{"formula": "Sn2ZrS4Se2", "sg": "Cm", "case": "+2.4% uniaxial strain along [010]", "xc": "HSE06+D3", "lattice constant a [Å]": 13.76, "lattice constant b [Å]": 3.792, "lattice constant c [Å]": 9.027, "density [g/cm³]": 4.534, "mean distance to the nearest neighbour [Å]": 2.566, "shortest distance from Se to its first shell of neighbours [Å]": 2.659}
{"formula": "Ga3AlAu2Cu2Ta16", "sg": "I422", "case": "at 4.5 GPa", "xc": "r2SCAN", "lattice constant a [Å]": 8.892, "lattice constant c [Å]": 10.10, "density [g/cm³]": 15.19, "mean distance to the nearest neighbour [Å]": 2.595, "shortest distance from Al to its first shell of neighbours [Å]": 2.500, "longest distance from Al to its first shell of neighbours [Å]": 2.676}
{"formula": "SnPt4S6Se4", "sg": "P3m1", "case": "at 0.5 GPa", "xc": "r2SCAN+rVV10", "lattice constant a [Å]": 3.641, "lattice constant c [Å]": 26.44, "density [g/cm³]": 7.697, "mean distance to the nearest neighbour [Å]": 2.467, "mean distance from the Pt site to its 6 nearest neighbours [Å]": 2.442}
{"formula": "GaInCo2Ir2Hf2", "sg": "P-4m2", "xc": "r2SCAN", "lattice constant a [Å]": 4.574, "lattice constant c [Å]": 5.925, "density [g/cm³]": 13.98, "mean distance to the nearest neighbour [Å]": 2.695}
{"formula": "H8N2ClF", "sg": "F-43m", "case": "at 2.5 GPa", "xc": "HSE06", "lattice constant a [Å]": 7.095, "density [g/cm³]": 1.683, "mean distance to the nearest neighbour [Å]": 1.200, "shortest distance from F to its first shell of neighbours [Å]": 2.038, "longest distance from F to its first shell of neighbours [Å]": 2.038, "change in volume [%]": -7.056}
{"formula": "PbHgTe2", "sg": "C2/m", "case": "-1.6% biaxial strain in the (010) plane", "xc": "r2SCAN", "lattice constant a [Å]": 7.539, "lattice constant b [Å]": 13.93, "lattice constant c [Å]": 7.550, "density [g/cm³]": 8.760, "mean distance to the nearest neighbour [Å]": 2.993, "shortest distance from Te to its first shell of neighbours [Å]": 2.934}
{"formula": "V5Se4", "sg": "I4/m", "case": "+1.5% biaxial strain in the (001) plane", "xc": "r2SCAN", "lattice constant a [Å]": 9.413, "lattice constant c [Å]": 3.305, "density [g/cm³]": 6.472, "mean distance to the nearest neighbour [Å]": 2.508, "shortest distance from V to its first shell of neighbours [Å]": 2.489, "longest distance from V to its first shell of neighbours [Å]": 2.685}
{"formula": "HfTiNbSn", "sg": "P4mm", "case": "+1.6% biaxial strain in the (001) plane", "xc": "r2SCAN", "lattice constant a [Å]": 3.571, "lattice constant c [Å]": 6.226, "density [g/cm³]": 9.162, "mean distance to the nearest neighbour [Å]": 2.932, "shortest distance from Sn to its first shell of neighbours [Å]": 2.967, "longest distance from Sn to its first shell of neighbours [Å]": 3.571}
{"formula": "Cd2Hg3Te5", "sg": "R-3m", "xc": "r2SCAN", "lattice constant a [Å]": 4.300, "lattice constant c [Å]": 53.12, "density [g/cm³]": 8.577, "mean distance to the nearest neighbour [Å]": 3.037}
{"formula": "He", "sg": "P63/mmc", "case": "at 1.5 GPa", "xc": "HSE06+D3", "lattice constant a [Å]": 2.413, "lattice constant c [Å]": 3.955, "density [g/cm³]": 0.667, "mean distance to the nearest neighbour [Å]": 2.413, "mean distance from the He site to its 12 nearest neighbours [Å]": 2.416}
{"formula": "W4Ta5", "sg": "I4/mmm", "xc": "r2SCAN", "lattice constant a [Å]": 9.740, "lattice constant c [Å]": 3.233, "density [g/cm³]": 17.76, "mean distance to the nearest neighbour [Å]": 2.770}
{"formula": "CdO", "sg": "P63mc", "case": "at 8 GPa", "experimental value": "CdO (Fm-3m) at ambient pressure: density 8.15 g/cm³ (293 K, crystalline)", "xc": "PBEsol", "lattice constant a [Å]": 3.570, "lattice constant c [Å]": 11.04, "density [g/cm³]": 6.996, "mean distance to the nearest neighbour [Å]": 2.143, "shortest distance from Cd to its first shell of neighbours [Å]": 2.142, "longest distance from Cd to its first shell of neighbours [Å]": 2.178}
{"formula": "W4Se5Te3", "sg": "P3m1", "case": "-1% biaxial strain in the (0001) plane", "xc": "r2SCAN+D3(BJ)", "lattice constant a [Å]": 3.350, "lattice constant c [Å]": 27.07, "density [g/cm³]": 9.547, "mean distance to the nearest neighbour [Å]": 2.577, "shortest distance from W to its first shell of neighbours [Å]": 2.533, "longest distance from W to its first shell of neighbours [Å]": 2.701}
{"formula": "hexagonal Ni3N", "case": "-0.5% uniaxial strain along [1-100]", "experimental value": "unstrained Ni3N (P6322): a = 4.622, c = 4.306 Å; unstrained Ni3N (hexagonal, P6322): density 7.66 g/cm³", "xc": "r2SCAN", "lattice constant a [Å]": 4.557, "lattice constant c [Å]": 4.250, "density [g/cm³]": 8.233, "mean distance to the nearest neighbour [Å]": 1.863, "shortest distance from Ni to its first shell of neighbours [Å]": 1.862, "longest distance from Ni to its first shell of neighbours [Å]": 1.866}
{"formula": "InCoTiHf", "sg": "P4mm", "xc": "PBEsol", "lattice constant a [Å]": 2.966, "lattice constant c [Å]": 7.623, "density [g/cm³]": 9.911, "mean distance to the nearest neighbour [Å]": 2.673}
{"formula": "NiPd2CuSn4", "sg": "C2/m", "case": "-1.2% uniaxial strain along [001]", "xc": "r2SCAN", "lattice constant a [Å]": 12.74, "lattice constant b [Å]": 4.053, "lattice constant c [Å]": 6.951, "density [g/cm³]": 8.907, "mean distance to the nearest neighbour [Å]": 2.608, "shortest distance from Pd to its first shell of neighbours [Å]": 2.628}
{"formula": "Sc3SiS2", "sg": "Immm", "case": "-1% biaxial strain in the (001) plane", "xc": "r2SCAN", "lattice constant a [Å]": 3.702, "lattice constant b [Å]": 5.248, "lattice constant c [Å]": 11.39, "density [g/cm³]": 3.409, "mean distance to the nearest neighbour [Å]": 2.624, "shortest distance from S to its first shell of neighbours [Å]": 2.624}
{"formula": "Sb4S3", "sg": "R-3m", "case": "-0.5% biaxial strain in the (0001) plane", "xc": "r2SCAN+D3(BJ)", "lattice constant a [Å]": 3.996, "lattice constant c [Å]": 79.54, "density [g/cm³]": 5.284, "mean distance to the nearest neighbour [Å]": 2.754, "shortest distance from S to its first shell of neighbours [Å]": 2.672, "longest distance from S to its first shell of neighbours [Å]": 2.908}
{"formula": "delta-Ni2Al3", "sg": "P-3m1", "experimental value": "a = 4.036, c = 4.897 Å (D5_13), density 4.9 g/cm³", "xc": "r2SCAN", "lattice constant a [Å]": 4.003, "lattice constant c [Å]": 4.861, "density [g/cm³]": 4.883, "mean distance to the nearest neighbour [Å]": 2.419, "shortest distance from Ni to its first shell of neighbours [Å]": 2.418, "longest distance from Ni to its first shell of neighbours [Å]": 2.714}
{"formula": "CoRh5", "sg": "P-3m1", "case": "+0.5% biaxial strain in the (0001) plane", "xc": "PBEsol", "lattice constant a [Å]": 2.666, "lattice constant c [Å]": 12.83, "density [g/cm³]": 12.05, "mean distance to the nearest neighbour [Å]": 2.609, "shortest distance from Rh to its first shell of neighbours [Å]": 2.551, "longest distance from Rh to its first shell of neighbours [Å]": 2.688}
{"formula": "WCaO4", "sg": "I41/a", "experimental value": "a = 5.257, c = 11.372 Å (scheelite), density 6.11 g/cm³ (scheelite, given as specific gravity)", "xc": "r2SCAN", "lattice constant a [Å]": 5.258, "lattice constant c [Å]": 11.36, "density [g/cm³]": 6.089, "mean distance to the nearest neighbour [Å]": 1.906, "shortest distance from O to its first shell of neighbours [Å]": 1.799, "longest distance from O to its first shell of neighbours [Å]": 1.799}
{"formula": "Sc2S2Se", "sg": "Immm", "xc": "HSE06", "lattice constant a [Å]": 3.758, "lattice constant b [Å]": 5.109, "lattice constant c [Å]": 11.89, "density [g/cm³]": 3.390, "mean distance to the nearest neighbour [Å]": 2.586, "shortest distance from Se to its first shell of neighbours [Å]": 2.698}
{"formula": "ZrSi2-type HfGe2", "experimental value": "a = 3.793 Å (polycrystal, powder X-ray diffraction, on the paper's own axes)", "xc": "r2SCAN", "lattice constant a [Å]": 3.779, "lattice constant b [Å]": 15.00, "lattice constant c [Å]": 3.749, "density [g/cm³]": 10.12, "mean distance to the nearest neighbour [Å]": 2.666}
{"formula": "Fe14CoNi", "sg": "I4/mmm", "case": "-1% biaxial strain in the (001) plane", "xc": "PBEsol", "lattice constant a [Å]": 5.542, "lattice constant c [Å]": 11.34, "density [g/cm³]": 8.578, "mean distance to the nearest neighbour [Å]": 2.413, "shortest distance from Ni to its first shell of neighbours [Å]": 2.432, "longest distance from Ni to its first shell of neighbours [Å]": 2.432}
{"formula": "C18H12F4", "sg": "P-1", "case": "-1% uniaxial strain along [010]", "experimental value": "C18H12F4 (P-1): a = 6.752, b = 7.414, c = 7.515 Å (single crystal, 183 K, single-crystal X-ray diffraction, on the paper's own axes)", "xc": "HSE06+D3", "lattice constant a [Å]": 6.728, "lattice constant b [Å]": 7.219, "lattice constant c [Å]": 7.622, "density [g/cm³]": 1.466, "mean distance to the nearest neighbour [Å]": 1.165, "shortest distance from C to its first shell of neighbours [Å]": 1.079}
{"formula": "Ti6C3S2", "sg": "C2/m", "case": "+2% biaxial strain in the (100) plane", "xc": "r2SCAN", "lattice constant a [Å]": 5.428, "lattice constant b [Å]": 9.685, "lattice constant c [Å]": 5.987, "density [g/cm³]": 4.318, "mean distance to the nearest neighbour [Å]": 2.176, "shortest distance from C to its first shell of neighbours [Å]": 2.080}
{"formula": "SnCd4S3Te2", "sg": "R3m", "xc": "r2SCAN+rVV10", "lattice constant a [Å]": 4.072, "lattice constant c [Å]": 49.73, "density [g/cm³]": 6.416, "mean distance to the nearest neighbour [Å]": 2.828}
{"formula": "C4H10N2S4", "sg": "P21/c", "xc": "r2SCAN+D3(BJ)", "lattice constant a [Å]": 4.071, "lattice constant b [Å]": 9.308, "lattice constant c [Å]": 12.92, "density [g/cm³]": 1.457, "mean distance to the nearest neighbour [Å]": 1.218, "β of the conventional cell [°]": 93.85}
{"formula": "MnFe2Pt2Ni5", "sg": "P4/mmm", "xc": "PBEsol", "lattice constant a [Å]": 2.599, "lattice constant c [Å]": 17.56, "density [g/cm³]": 11.91, "mean distance to the nearest neighbour [Å]": 2.505, "shortest distance from Fe to its first shell of neighbours [Å]": 2.473, "longest distance from Fe to its first shell of neighbours [Å]": 2.599}
{"formula": "Ca2Al2O5", "sg": "Ima2", "case": "at 8 GPa", "experimental value": "Ca2Al2O5 (Ima2): a = 14.469 Å (powder, Rietveld refinement, on the paper's own axes); Ca2Al2O5 (Ima2) at ambient pressure: density 3.481 g/cm³ (X-ray density)", "xc": "HSE06", "lattice constant a [Å]": 14.18, "lattice constant b [Å]": 5.329, "lattice constant c [Å]": 5.145, "density [g/cm³]": 3.657, "mean distance to the nearest neighbour [Å]": 1.896, "shortest distance from O to its first shell of neighbours [Å]": 1.729}
{"formula": "FeRuP2", "sg": "P21/m", "case": "+1% biaxial strain in the (001) plane", "xc": "PBEsol", "lattice constant a [Å]": 5.366, "lattice constant b [Å]": 3.079, "lattice constant c [Å]": 5.905, "density [g/cm³]": 7.451, "mean distance to the nearest neighbour [Å]": 2.266, "shortest distance from Ru to its first shell of neighbours [Å]": 2.355}
{"formula": "GeSi7", "sg": "R-3m", "xc": "r2SCAN", "lattice constant a [Å]": 3.866, "lattice constant c [Å]": 75.75, "density [g/cm³]": 2.736, "mean distance to the nearest neighbour [Å]": 2.362}